First-principles data

## HfZrTiN$_3$ in P3m1, No. 156
PET-OMAD-S (machine-learned potential) results
remark: without LO-TO splitting
highest phonon wavenumber at q = 0 (without LO–TO splitting): 558 cm^-1

## GeCSi$_6$ in Cm, No. 8
r2SCAN results
volume: 18.1 A^3/atom

## RbCdCoF$_6$ in Imma, No. 74
PBE+U results
lattice constant a: 7.575 Å
lattice parameter b: 7.593 Å
c-axis length: 10.23 Å

## KNi$_2$Se$_2$ in I4/mmm, No. 139, +2.4% (001) biaxial strain, out-of-plane dimension fixed
PBEsol results
mean distance to the closest neighbouring atom: 2.568 Å
shortest Se–X distance (X in the first shell): 2.360 Å
longest Se bond length in the first coordination shell: 2.360 Å

## body-centered cubic gold
PBE results
electronic density of states near the Fermi level (within about 0.2 eV): 0.290 states/eV per atom
second-order elastic constant C$_{11}$: 131.9 GPa
second-order elastic constant C$_{12}$: 141.3 GPa
second-order elastic constant C$_{44}$: 55.54 GPa

## Li$_3$TaNb$_2$O$_9$ in Cmmm, No. 65
PBEsol results
formation energy from the elements: -2.57 eV per atom

## Cd$_4$CuGaO$_6$ in P2/m, No. 10
SevenNet-l3i5 (machine-learned potential) results
frequency of the lowest Γ-point optical mode (negative values denote imaginary frequencies): -123.8 cm^-1

## cubic rubidium hexabromostannate, 3 GPa
SevenNet-0+D3(BJ) (machine-learned potential) results
volume: 29.3 A^3/atom

## WVO$_4$ in Cmmm, No. 65, (001)-plane biaxial strain: +1%
LDA results
lattice constant a: 6.649 Å
lattice parameter b: 6.788 Å
c-axis length: 2.684 Å
density: 8.192 g/cc
mean distance to the closest neighbouring atom: 1.925 Å
shortest V–X distance (X in the first shell): 1.919 Å

## B20 RuGe in P2$_1$3, No. 198, 4 GPa
BLYP results
remark: doubtful: the gap is so narrow that the bands may be crossed or inverted
computed band gap E$_g$: 0.08 eV
lab value: RuGe (B20 cubic, P213) at ambient pressure: band gap = 0.15 eV (ceramic, electrical resistivity)

## H2InFeO4 in Pm
PBEsol results
remark: doubtful
CBM effective mass: 4.55 mₑ

## silicon dioxide in P6$_5$22, No. 179, -0.75% [0001] uniaxial strain
PET-MAD-S 1.6 (machine-learned potential) results
volume: 17.9 A^3/atom
lab value: unstrained SiO2 (P3221): volume = 12.56 Å³/atom (diffraction)

## cubic calcium zirconium oxide, 3 GPa
rigid-ion Morse (force field) results
remark: without LO-TO splitting
highest phonon wavenumber at q = 0 (without LO–TO splitting): 959 cm^-1

## bismuth iodide, freestanding sheet
PBE+D3 results
ionization potential: 6.60 eV

## PbCdTe$_2$ in R$\bar{3}$m, No. 166
PBEsol results
volume: 30.1 A^3/atom

## Au$_3$Ga in Pm$\bar{3}$m, No. 221
PET-OMat-S (machine-learned potential) results
formation energy from the elements: -0.07 eV per atom

## TiGe2 in Cmcm
PET-MAD-S 1.6 (machine-learned potential) results
volume: 15.9 A^3/atom
lab value: TiGe2 (Fddd): volume = 15.97 Å³/atom (diffraction)

## Mn2Re2O7 in Fd-3m
PET-OMat-S (machine-learned potential) results
remark: without LO-TO splitting
highest phonon wavenumber at q = 0 (without LO–TO splitting): 705 cm^-1

## γ′-tetracobalt nitride, (111)-layered antiferromagnetic order
PBEsol results
density: 8.546 g/cc
mean distance to the closest neighbouring atom: 1.973 Å

## SnWO$_5$ in Pm, No. 6, (010)-plane biaxial strain: +2.25%
PBE results
volume: 14.6 A^3/atom

## Ta$_2$Mo$_2$SeTe$_7$ in Pm, No. 6
LDA results
electronic density of states near the Fermi level (within about 0.4 eV): 0.477 states/eV per atom

## CaAgGe in P$\bar{6}$2m, No. 189
r2SCAN results
remark: doubtful
electronic density of states near the Fermi level (within about 0.2 eV): 0.541 states/eV per atom

## Fe$_2$Co$_3$Pd$_3$ in Fmmm, No. 69
EAM (force field) results
B$_0$: 177 GPa

## rhombohedral Sb in R-3m, +0.75% biaxial strain in the (11-20) plane
r²SCAN+D4 results
remark: doubtful: the k-mesh, or the interpolation on it, may be too coarse
electronic density of states near the Fermi level (within about 0.2 eV): 0.066 states/eV per atom

## AlBP$_2$ in Pm, No. 6, +1% [001] uniaxial strain
PBE0@PBE results
computed direct band gap: 1.954 eV

## MoReS4, sheet, +3% biaxial strain in its plane
MS2 results
work function φ: 4.45 eV

## ordered In$_{1.5}$Ga$_{0.5}$O$_3$ in R3, No. 146, -1.2% [0001] uniaxial strain
PBE results
computed direct band gap: 1.370 eV

## Zn2SiO4 in I-42d, -1.5% biaxial strain in the (001) plane
PET-OMat-S (machine-learned potential) results
elastic strain energy: 2.098 meV/atom
mean in-plane stress σ$_∥$ (positive = tensile): -1.876 GPa

## PtAl2 in I4/mmm, -2% biaxial strain in the (001) plane
PET-OMat-S (machine-learned potential) results
volume: 14.9 A^3/atom
lab value: unstrained PtAl2 (Fm-3m): volume = 17.20 Å³/atom (diffraction)

## Ti$_2$CO$_2$ in I4/mmm, No. 139
r²SCAN+rVV10 results
density: 3.692 g/cc
mean distance to the closest neighbouring atom: 2.041 Å
lattice constant a: 3.838 Å
c-axis length: 8.532 Å
average distance from the O site to its 4 nearest neighbors: 2.223 Å

## zinc-blende ZnO, +1.5% [111] uniaxial strain
Tersoff (force field) results
remark: without LO-TO splitting
highest phonon wavenumber at q = 0 (without LO–TO splitting): 659 cm^-1
lab value: ZnO (P63mc): highest zone-centre phonon = 552 cm⁻¹ (the silent B1 mode, at 10 K, by inelastic neutron scattering, on a single crystal)

## CrFeO$_3$ in R$\bar{3}$, No. 148, +2.4% [0001] uniaxial strain
MACE-MPA-0 (machine-learned potential) results
elastic strain energy: 2.853 meV/atom
axial stress under uniaxial loading (tensile positive): 3.789 GPa